Simulation summary

Task: estimate the LDA result for Cd3AsCl3 [Pm].
Answer: theoretical smallest direct gap 0.649 eV

Task: estimate the HSE06 result for CsHF2 [P63/mmc].
Answer: theoretical smallest direct gap 8.174 eV, shear modulus (Hill average) 2.56 GPa, Young's modulus (Hill average) 7.29 GPa, elastic constant C11 21.15 GPa, elastic constant C12 12.15 GPa and elastic constant C13 12.31 GPa

Q: What does HSE06+D3 give for Cl [C2/m, No. 12]?
A: The theoretical smallest direct gap is 4.025 eV and the energy relative to the P21/c structure is 1.21 meV/atom.

Task: estimate the HSE06 result for CuGaSTe [Cc, No. 9] (+1% biaxial strain in the (001) plane).
Answer: theoretical smallest direct gap 1.658 eV, energy relative to the unstrained cell 1.020 meV/atom and mean in-plane stress, positive in tension 0.727 GPa

Task: estimate the mBJ result for Ca2O6SnTi [Fm-3m, No. 225].
Answer: theoretical smallest direct gap 4.155 eV

Q: What does r2SCAN give for AsGa4InPSb3 [P1, No. 1]?
A: The theoretical smallest direct gap is 0.280 eV.

Task: estimate the r2SCANh result for GeP6Si2Zn3 [C2, No. 5].
Answer: theoretical smallest direct gap 1.482 eV

Q: What does WC give for CaOTeZn [P6_3mc, No. 186]?
A: The theoretical smallest direct gap is 1.554 eV.

Q: What does r2SCAN0 give for C9H6FeO8 [P-1] (at 1 GPa)?
A: The theoretical smallest direct gap is 4.720 eV.

Task: estimate the HSE06 result for Ga2O6Sr3 [I4/mmm, No. 139].
Answer: theoretical smallest direct gap 3.523 eV

Q: What does r2SCAN give for NSbSr2Zn [P2_1/m, No. 11]?
A: The theoretical smallest direct gap is 1.182 eV.

Task: estimate the r2SCANh result for Cd6S5Te [R3] (-0.5% uniaxial strain along [1-100]).
Answer: theoretical smallest direct gap 1.921 eV

Task: estimate the r2SCAN0 result for CdMgTe2 [Cm, No. 8].
Answer: theoretical smallest direct gap 3.239 eV

Q: What does B1WC give for CSe2 [Pnma, No. 62]?
A: The theoretical smallest direct gap is 3.541 eV.

Q: What does HSE06 give for beta′-MoO3 [P21/c] (at 4.5 GPa)?
A: The theoretical smallest direct gap is 3.161 eV.
Measurements on MoO3 (orthorhombic alpha-MoO3, Pnma) find a smallest direct gap of 3.2 eV (nanostructure, diffuse reflectance spectroscopy).

Task: estimate the HSE06 result for Sn2BiNbO6 [R3] (+4.5% uniaxial strain along [11-20], other dimensions held).
Answer: theoretical smallest direct gap 3.331 eV and hole mass (harmonic mean over directions) 0.637 m_e